[DFT-r2SCAN] RuAgO3 in Pmmm: cell volume per atom = 12.0 Å³/atom
[DFT-HSE06] Zn6SeTe5 in P3m1: cell volume per atom = 28.0 Å³/atom
[DFT-PBEsol] CdAl4As4S in R3m, -0.75% equibiaxial strain in (0001): cell volume per atom = 23.0 Å³/atom
[HSEsol+SOC] SnGe5N8 in Pm: cell volume per atom = 12.7 Å³/atom
[r²SCAN+D3(BJ)] Cs3AuSeS in R3c: cell volume per atom = 41.6 Å³/atom
[DFT-PBEsol] Na2Mg2AsBi in P4mm: cell volume per atom = 25.6 Å³/atom
[DFT-PBEsol] MgScAu2 in P63/mmc: cell volume per atom = 18.9 Å³/atom
[WC] Nb3Au in Pm-3n: cell volume per atom = 17.4 Å³/atom [lab value: volume = 17.66 Å³/atom (diffraction)]
[HSE06+D3(BJ)] HfZrPtS6 in P3m1, +2.25% biaxial strain in the (0001) plane: cell volume per atom = 20.6 Å³/atom
[DFT-PBEsol] HfPd2Au in Fmmm: cell volume per atom = 16.1 Å³/atom
[DFT-HSE06] Ca2PdAu in Immm: cell volume per atom = 23.3 Å³/atom
[DFT-PBEsol] Pb3Zr2TiO9 in P3m1: cell volume per atom = 13.7 Å³/atom
[HSE12] PdAuIn2 in P-3m1, -1.5% biaxial strain in the (0001) plane: cell volume per atom = 21.1 Å³/atom
[PET-OMat-S (machine-learned potential)] PdNi3Ge2 in P4mm: cell volume per atom = 13.2 Å³/atom
[SevenNet-0 (machine-learned potential)] La2FeAlO6 in I4/m, -1.5% equibiaxial strain in (001) (remark: not the ground state): cell volume per atom = 11.5 Å³/atom
[HISS] Cd2ZrN2 in P-3m1: cell volume per atom = 14.6 Å³/atom
[PET-OMat-S (machine-learned potential)] ScAgCuIn in F-43m, -2% equibiaxial strain in (001): cell volume per atom = 18.0 Å³/atom
[DFT-r2SCAN] BaScAu2Ga2 in P-3m1: cell volume per atom = 23.1 Å³/atom
[DFT-r2SCAN] TlGeI3 in R-3: cell volume per atom = 44.5 Å³/atom
[DFT-r2SCAN] LiNbO3-type MgTiO3 in R3c, +1% uniaxial strain along [11-20]: cell volume per atom = 10.2 Å³/atom [lab value: unstrained MgTiO3 (R-3): volume = 10.25 Å³/atom (diffraction)]
[DFT-PBEsol] Mg2HgZn2S5 in I-4m2, at a pressure of 1.5 GPa: cell volume per atom = 21.2 Å³/atom
[MACE-MPA-0 (machine-learned potential)] Ba2SrLu4O9 in R3: cell volume per atom = 16.0 Å³/atom
[DFT-HSE06] Pb5SSe3Te in I4mm, -2.25% uniaxial strain along [001]: cell volume per atom = 29.7 Å³/atom
[r²SCAN+D3(BJ)] TlInPBi in Cc: cell volume per atom = 32.0 Å³/atom
[DFT (LDA)] Ca2PdH4 in I4/mmm: cell volume per atom = 11.4 Å³/atom
[SevenNet-l3i5 (machine-learned potential)] ScB4N5 in I-4m2: cell volume per atom = 7.2 Å³/atom
[PET-OMAD-S (machine-learned potential)] aluminum thiophosphate in I-4, -1% equibiaxial strain in (001): cell volume per atom = 21.8 Å³/atom [lab value: unstrained AlPS4 (P222): volume = 23.99 Å³/atom (diffraction)]
[DFT-PBEsol] WTi2Pt in P4/mmm: cell volume per atom = 15.2 Å³/atom
[DFT-r2SCAN] SrRhGe3 in I4mm, at 7.5 GPa: cell volume per atom = 18.7 Å³/atom
[rSCAN] PbAsO2I in Cmcm: cell volume per atom = 20.8 Å³/atom
[PET-MAD-S 1.6+D3(BJ) (machine-learned potential)] Zn2PbSeS3 in Cm: cell volume per atom = 23.6 Å³/atom
[DFT (LDA)] potassium dichloroargentate in R-3m: cell volume per atom = 32.8 Å³/atom